Computed values

At the OFR2 level, Ru₂MnGe in Fm3̄m shows a formation energy of -0.28 eV per atom.

According to HSEsol, AlB2-type tantalum diboride has a formation energy of -0.76 eV per atom. In experiments on it, the formation enthalpy is -209.3 kJ/mol (hexagonal).

At the AM05 level, Ni₃Sn₄ in C2/m shows a V/N of 17.4 Å³/atom. In the lab, it shows a volume of 17.86 Å³/atom (diffraction).

At the BEEF-vdW level, hexagonal lanthanum(III) bromide shows a V/N of 32.7 Å³/atom. Experimentally, LaBr3 (P63/m) has a volume of 30.98 Å³/atom (diffraction).

At the DFT (r2SCAN) level, RhSi in P21/c shows a cohesive energy of 5.88 eV per atom.

According to B3LYP, B3 beryllium selenide has a calculated E_gap of 4.19 eV. In the lab, it shows a band gap of 4.3 eV (adamantine, 300 K).

At the PBEsol, Reuss's bound, as under hydrostatic pressure level, Cd2SiO4 in Fddd shows a B0 of 117 GPa. Measurements on Cd2SiO4 (Fddd) find a bulk modulus of 119.5 GPa (by diffraction, on a single crystal).

At the OFR2 level, pyrite-type manganese ditelluride shows a V/N of 24.2 Å³/atom. As measured, it has a volume of 27.89 Å³/atom (diffraction).